r2SCAN run on Ba3LaO4 (R-3m), spin-orbit: if heavy finished: phonon-limited electrical resistivity at 300 K in the lowest-resistivity direction = 48.13 μΩ cm, resistivity anisotropy ρ_max/ρ_min = 1.33, Ziman resistivity ρe-ph at T = 77 K (r²SCAN plus SOC correction, if any) = 6.74 μΩ cm, relative increase in electron-phonon resistivity with temperature at 300 K in r²SCAN (spin-orbit correction included, if any) = 0.381 % per K, Drude momentum relaxation time of electrons at 300 K in r2SCAN, with any spin-orbit coupling correction included = 9.4 fs, Drude plasma frequency from r2SCAN, SOC-corrected where applicable = 3.15 eV
r2SCAN0 run on Zn(IO3)2·H2O (P21/c) finished: V/N = 13.5 Å^3/atom
r2SCAN run on Sr2Ca2As2O (I4/mmm) finished: largest eigenvalue of κ_lat (r2SCAN, phonon BTE, T = 300 K) = 4.29 W/m·K
r2SCAN with independent particles and HSE06's gap, where absorption reaches 1 per μm run on GdScO3 (Pnma) finished: photon energy at which the absorption coefficient reaches 1 μm⁻¹ = 6.28 eV
DD-RSH-CAM with spin-orbit coupling run on GaGeO3 (P-31m) finished: computed DD-RSH-CAM Eg(min. direct) − Eg(fundamental) = 0.05 eV
r2SCAN run on AcHf2N3 (1 0 3) (Immm) finished: E_vac − EF = 2.78 eV
r2SCAN run on LiMgIn (P3m1) finished: bulk modulus K = 37 GPa
HSE06 run on BiScS3 (R3c) finished: enthalpy of formation = -1.22 eV/atom
G0W0 from r2SCAN, with spin-orbit coupling where it matters, averaged at 300 K, over all directions run on alpha-BiTaO4 finished: average electron effective mass me* from G0W0 = 1.48 mₑ
r2SCAN run on Y2HgO4 (2 1 0) (Fd-3m) finished: surface energy σ = 1.17 J/m2
HSE06 run on Zn2HfO4 (P4122) finished: computed direct band gap = 4.59 eV, computed band gap with SOC = 4.59 eV, density ρ = 7.50 g/cm³, signed distance to the hull of all other phases (positive above) = 74 meV per atom
r2SCAN run on Al2V4O9 (P-3c1) finished: V/N = 9.5 Å^3/atom
r2SCAN run on zinc blende CdTe, temperature: 300 finished: lattice thermal conductivity along the c axis at 300 K (BTE, r2SCAN) = 6.18 W/m·K; vs measured: thermal conductivity 7.5 W/(m K) (300 K)
r2SCAN+rVV10 run on HgIn4Te3 (P2/c), (010) surface finished: surface energy σ = 0.40 J/m2
HSE06 run on Ag2GaAlO4 (C2/m) finished: computed direct band gap = 2.84 eV
r2SCAN, with a whole hole run on LiMnP2O7 (P21), element: P, hole: whole finished: first-inflection energy of the phosphorus K absorption edge with a full 1s core hole = 2151.6 eV, photon energy of the first P K-edge NEXAFS peak (FCH) = 2152.51 eV, absorption cross-section at the first P K-edge peak with a full core hole = 0.604 Mb, energy of the strongest P K-edge peak (full core hole) = 2152.5 eV
AMSET (on HSE06's bands) run on Ba6BiP3 (Pmn21), wavelength: 355, thickness: 2000, diameter: 50, bias: 3, gap: HSE06, bands: hse06 finished: electron mobility (μe) in the PD = 60.2 cm² V⁻¹ s⁻¹, μh (photodiode) = 0.6 cm² V⁻¹ s⁻¹
r2SCAN run on chalcopyrite CaGeN2 finished: bulk modulus K = 126 GPa
r2SCAN run on Dy3MgMn4Si4 (P4mm) finished: enthalpy of formation = -0.56 eV/atom
HSE06 run on ordered Mg0.8Zn0.2Se (R3m) finished: largest principal value of the lattice thermal conductivity tensor at 300 K (HSE06, phonon BTE) = 15.14 W/m·K
HSE06 run on YNbNi2Sn2 (R3m) finished: computed direct band gap = 1.20 eV
PBEsol run on CoPd5 (Cmmm) finished: mean spin polarisation of the phonon-limited current = 75 %, largest phonon-limited transport spin polarisation along any direction = 81 %, unsigned mean current spin polarisation with phonon scattering alone = 75 %, phonon-limited electrical resistivity at 300 K in the lowest-resistivity direction = 4.42 μΩ cm
r2SCAN run on Sc2PtSn (P21/m) finished: shear elastic modulus = 49 GPa, Young's modulus (Y) = 127 GPa
Boltzmann equation in PET-MAD, on a structure that the potential relaxed and DFT didn't run on Sc2S3 (Fddd), temperature: 300 finished: mean LTC at 300 K (phonon Boltzmann equation, machine-learned force field) = 5.51 W/m·K, lattice thermal conductivity along the most conductive direction at 300 K from the Boltzmann transport equation with a machine-learned potential = 5.86 W/m·K, min. principal κL (300 K, BTE, MLIP) = 4.93 W/m·K, ratio of κL along the most conductive direction to that along the least conductive at 300 K (Boltzmann transport, ML interatomic potential) = 1.19, mean lattice contribution to the thermal conductivity at 300 K with all elements monoisotopic (Boltzmann equation, machine-learnt potential) = 5.53 W/m·K, average phonon linewidth-to-frequency ratio at 300 K from the Boltzmann transport equation with a machine-learned interatomic potential = 1.10 %